Computed values

Mg2Zn3O5 (space group R3m)
functional: r²SCAN
CBM effective mass: 0.27 m₀

CaIn2Si2 (space group P4mm), +2% biaxial strain in the (001) plane
functional: GGA-PBEsol
remark: doubtful
electronic density of states near the Fermi level (within about 0.2 eV): 0.190 states/eV per atom

AlSc$_{5}$N$_{6}$ (space group #157), lattice fixed to that of Ga$_{5}$AlN$_{6}$
functional: GGA-PBE
mean nearest-neighbor separation: 1.909 angstrom
mean bond length between the Sc site and its 4 nearest neighbours: 1.990 angstrom

TiCo (space group #166)
functional: GGA-PBEsol
remark: doubtful
electronic density of states near the Fermi level (within about 0.2 eV): 1.033 states/eV per atom

PtCu (space group Pm-3m), at 12 GPa
functional: PW91
electronic density of states near the Fermi level (within about 0.2 eV): 1.009 states/eV per atom
avg. Fermi velocity v$_{F}$: 3.186 10⁵ m/s

Sb$_{2}$Se$_{5}$ (space group #43)
functional: MS2
remark: doubtful: it includes the strain energy of another functional's geometry
formation enthalpy: -0.1 eV atom⁻¹

SnSeTe (space group #156), under biaxial strain of -1% in the (0001) plane
functional: PBE+D3(BJ)
electronic density of states near the Fermi level (within about 0.2 eV): 0.498 states/eV per atom
avg. Fermi velocity v$_{F}$: 6.703 10⁵ m/s
strain-induced change in total energy: 1.029 meV per atom
mean in-plane stress σ$_{∥}$ (positive = tensile): -0.328 GPa

Ni$_{2}$RuSi (space group #225), lattice fixed to that of RuNi$_{2}$Ge
functional: LAK
calculated band-gap energy: 0.0 eV

TiN, uniaxial [001] strain of -2%
functional: PBE+D3(BJ)-ATM
volume: 9 Å³ per atom
experiment: unstrained TiN (Fm-3m): volume = 9.51 Å³/atom (diffraction)

24R-SiC (space group R3m), +2.4% shear strain between [0001] and [1-100]
functional: LDA
CBM effective mass: 0.46 m₀
experiment: unstrained SiC (phase not stated): electron mass = 0.6 m_e (mean value)

GeSi$_{5}$ (space group #51), 3 GPa
functional: SevenNet-0 (machine-learned potential)
lowest optical phonon frequency at Γ (imaginary shown as negative): 82.85 cm^-1

MoWTe$_{4}$, two-dimensional (2D) nanosheet, uniaxially strained by +1.5% along a shortest lattice vector
functional: Stillinger-Weber (force field)
strain-induced change in total energy: 2.089 meV per atom
2D uniaxial stress σ (positive in tension): 1.201 N/m

MnFe3Ni3Co (space group Pmm2), at 3 GPa
functional: GGA-PBEsol
electronic density of states near the Fermi level (within about 0.4 eV): 1.223 states/eV per atom
near-E$_{F}$ spin polarization: -26.96 %
largest atomic spin magnetic moment: 2.779 Bohr magnetons

α-Co (space group #194), uniaxial [0001] strain of -1%
functional: EAM (force field)
strain-induced change in total energy: 1.058 meV per atom
uniaxial normal stress (compression negative): -3.077 GPa

L12 MnPt3 (space group Pm-3m)
functional: GGA-PBEsol
remark: doubtful
electronic density of states near the Fermi level (within about 0.2 eV): 0.808 states/eV per atom
avg. Fermi velocity v$_{F}$: 3.873 10⁵ m/s

RuZrSr$_{2}$O$_{6}$ (space group #123), initial symmetry P4mm
functional: MACE-MPA-0 (machine-learned potential)
relative energy vs. the P4/mmm polymorph: 0.00 meV per atom

SnSiC$_{2}$ (space group #186), strained +3% in shear between [1-100] and [0001]
functional: revPBE
direction-averaged hole mass m$_{h}$ (harmonic mean): 0.519 m₀

half-Heusler FeNbSb, strained +4.5% in shear between [001] and [110]
functional: r²SCAN
mean nearest-neighbor separation: 2.510 angstrom
minimum distance from Nb to its nearest neighbors: 2.496 angstrom
largest Nb–ligand distance in the first coordination shell: 2.636 angstrom

HfSi$_{5}$N$_{8}$ (space group #6), under biaxial strain of +2.4% in the (001) plane
functional: HSE06@PBE
calculated band-gap energy: 4.4 eV

ZnHgS$_{2}$ (space group #156), under biaxial strain of +1% in the (11-20) plane
functional: r²SCAN
strain-induced change in total energy: 1.566 meV per atom
mean in-plane stress σ$_{∥}$ (positive = tensile): 1.122 GPa

Cd2SSe (space group R3m)
functional: optB86b-vdW+U
volume: 27 Å³ per atom

Ge2Si (space group P3m1), -1% uniaxial strain along [11-20]
functional: GGA-PBEsol
strain-induced change in total energy: 1.010 meV per atom
uniaxial normal stress (compression negative): -1.386 GPa

CoFeCrScO$_{6}$ (space group #146), strained +0.75% in shear between [1-100] and [0001]
functional: GGA-PBEsol
mean nearest-neighbor separation: 1.937 angstrom
minimum distance from Fe to its nearest neighbors: 1.956 angstrom
largest Fe–ligand distance in the first coordination shell: 2.119 angstrom

Zn$_{2}$CdO$_{3}$ (space group #8), uniaxial [100] strain of +0.75%
functional: PBE+D3
volume: 14 Å³ per atom

HfTi3N4 (space group Pm-3m)
functional: GGA-PBEsol
density: 7.912 g cm⁻³
mean nearest-neighbor separation: 2.149 angstrom
lattice constant a: 4.297 angstrom
mean bond length between the Hf site and its 6 nearest neighbours: 2.149 angstrom

Ga$_{3}$AlO$_{6}$ (space group #146), under biaxial strain of +1.5% in the (0001) plane
functional: GGA-PBE
CBM effective mass: 0.24 m₀

GeSe, sheet
functional: HSEsol
ionization energy: 4.5 eV

rutile TiO2 (space group P42/mnm)
functional: SevenNet-0 (machine-learned potential)
volume: 11 Å³ per atom
experiment: volume = 10.38 Å³/atom (diffraction)

MgZnO2 (space group P3m1), +0.8% biaxial strain in the (0001) plane
functional: HSE06@PBE
calculated lowest direct bandgap: 3.298 eV
experiment: MgZnO2 (alloy, P63mc): band gap = 4.5 eV (film)

AlInO$_{3}$ (space group #12), uniaxial [001] strain of +4.5%
functional: GGA-PBEsol
largest Al–ligand distance in the first coordination shell: 1.825 angstrom
⟨ε$_{⊥}$⟩: -1.387 %

HfSiO$_{4}$ (space group #4)
functional: LDA
calculated band-gap energy: 4.8 eV
experiment: HfSiO4 (amorphous): band gap = 6.0 eV

tetragonal InTlTe$_{2}$
functional: GGA-PBEsol
volume: 31 Å³ per atom
experiment: volume = 32.28 Å³/atom (diffraction)